r2SCAN gives Al2Ru (space group Pnma) an energy of formation of -0.68 eV/atom.

r2SCAN gives CoRu5Nb2 (space group Pmmm) an energy of formation of -0.13 eV/atom.

r2SCAN predicts that AgSi2As3 (space group Cc) has an energy of formation of -0.02 eV/atom.

PET-OMat-S (machine-learned potential) predicts that HfRu6Ge4 (space group P-6m2) has an energy of formation of -0.22 eV/atom.

r2SCAN gives Sn4PdSc5 (space group P4/mmm) an energy of formation of -0.64 eV/atom.

optB88-vdW predicts that Pd2MgCaSi2 (space group P-3m1) (remark: doubtful: it includes the strain energy of another functional's geometry) has an energy of formation of -0.67 eV/atom.

LDA predicts that RuCoTi2Ge2 (space group Pmc21) has an energy of formation of -0.65 eV/atom.

PBEsol gives AuCo4Ta (space group F-43m) an energy of formation of -0.13 eV/atom.

PBEsol gives Pt3V (space group Pmmn) an energy of formation of -0.48 eV/atom. Measurements on Pt3V (I4/mmm) find a formation enthalpy of -110 kJ/mol (direct synthesis calorimetry at 1473 K).

r2SCAN predicts that GeIn2Te4 (space group I-4) has an energy of formation of -0.25 eV/atom.

HSE06 predicts that PdSr2H4 (space group I4/mmm) has an energy of formation of -0.62 eV/atom.

PET-OMat-S (machine-learned potential) predicts that CuAg3Co3Pt (space group P-4m2) has an energy of formation of 0.27 eV/atom.

r2SCAN predicts that Ni5PtCo6 (space group Immm) has an energy of formation of -0.05 eV/atom.

PET-MAD-S 1.6 (machine-learned potential) predicts that AuNaTe (space group P63/mmc) has an energy of formation of -0.62 eV/atom.

LAK gives FeGaAl (space group P42/mmc) (remark: not the ground state; doubtful: it includes the strain energy of another functional's geometry) an energy of formation of -0.02 eV/atom.

HSE06 gives GaW3C2 (space group P63/mmc) (remark: doubtful: it includes the strain energy of another functional's geometry) an energy of formation of 0.21 eV/atom.